Ni6MoSi6 (P6/mmm) / PBE / D(E) averaged from about 0.4 eV below to about 0.4 eV above E_F 0.429 states/eV per atom
AgKO (I4/mmm) / HSE06@PBE / calculated min. direct gap 2.966 eV
WRu4Ir (Amm2), -3.6% uniaxial strain along [100], other dimensions held / revTPSS / D(E) averaged from about 0.2 eV below to about 0.2 eV above E_F 0.772 states/eV per atom / elastic strain energy 41.19 meV per atom / axial stress under uniaxial loading (tensile positive) -27.77 GPa
TiHfCN (P4/mmm), -0.8% uniaxial strain along [001] / r2SCAN / volume 11.0 Å^3/atom
K2Au3 (Immm) / r2SCAN / volume 27.1 Å^3/atom [experimental value: volume 27.04 Å³/atom (diffraction)]
ZnY2Se4 spinel / HSE06 / calculated energy band gap 1.14 eV
W3TaO8 (Cmmm) / PBE / D(E) averaged from about 0.4 eV below to about 0.4 eV above E_F 0.371 states/eV per atom
thiospinel Ti2CuS4, biaxially strained by +1% in the (001) plane / LDA (remark: doubtful) / D(E) averaged from about 0.4 eV below to about 0.4 eV above E_F 0.449 states/eV per atom
Pb2HfZrO6 (I4mm) / PBEsol / volume 14.3 Å^3/atom
anatase-type SnO2 (I41/amd) / HSE06 / calculated energy band gap 3.22 eV [experimental value: SnO2 (P42/mnm): band gap 3.62 eV (300 K)]
ZnGeN2 (P21/c) / PET-OMat-S+D3(BJ) (machine-learned potential) / volume 12.1 Å^3/atom [experimental value: ZnGeN2 (Pna21): volume 11.40 Å³/atom (diffraction)]
Sn2CuAg3 (Immm) / PET-OMAD-S (machine-learned potential) / volume 18.8 Å^3/atom
TiAs (titanium arsenide) (Fm-3m) / PBEsol / formation energy per atom -0.88 eV/atom [experimental value: TiAs (P63/mmc): formation enthalpy -149.7 kJ/mol, or -0.7758 eV/atom]
ordered Sn0.2Si0.8 (Cm), biaxially strained by -2.4% in the (001) plane / MACE-MPA-0 (machine-learned potential) / volume 22.5 Å^3/atom
Ca4Co6O13 (Fmm2) / r2SCAN / maximum local spin moment 2.870 Bohr magnetons
FeMnLaGe2 (I-4m2) / PBE (remark: doubtful) / lattice parameter a 4.120 angstrom / c-axis lattice parameter 10.66 angstrom / volumetric mass density 7.250 g/cm^3 / average nearest-neighbor distance 2.586 angstrom / smallest first-neighbour distance of germanium 2.426 angstrom / largest Ge–ligand distance in the first coordination shell 2.426 angstrom
alpha-cristobalite silica (P4_32_12) / SevenNet-l3i5 (machine-learned potential) / volume 15.4 Å^3/atom [experimental value: volume 14.27 Å³/atom (diffraction)]
ordered In0.75Ga0.25Te (Cmmm) / PBEsol / formation energy per atom -0.26 eV/atom
MnP-type chromium arsenide, biaxially strained by -2.4% in the (100) plane / PBE / largest As–ligand distance in the first coordination shell 2.550 angstrom
CaRuO3 (Pnma), +1.6% uniaxial strain along [100], other dimensions held / PBEsol / magnetization M 0.30 μB per atom
spinel manganese thiochromite (Fd-3m) / LDA (remark: not the ground state) / magnetization M 1.57 μB per atom [experimental value: saturation moment per atom 0.186 μB (spinel, low temperature, canted Mn sublattice)]
W4S3Se5 (Cm), Cm order with 50% unlike pairs / r2SCAN+rVV10 (remark: doubtful: it includes the strain energy of another functional's geometry) / formation energy per atom -0.74 eV/atom
MnBi2Se4 (C2/m), -1.5% biaxial strain in the (001) plane, other dimensions held / PBEsol / average nearest-neighbor distance 2.671 angstrom / smallest first-neighbour distance of manganese 2.527 angstrom / largest Mn–ligand distance in the first coordination shell 2.685 angstrom
CoGe (cobalt monogermanide) (Pm-3m) / LDA / D(E) averaged from about 0.2 eV below to about 0.2 eV above E_F 0.988 states/eV per atom / mean Fermi velocity ⟨v_F⟩ 2.906 10⁵ m/s / DOS spin polarization near E_F -49.25 % / maximum local spin moment 0.528 Bohr magnetons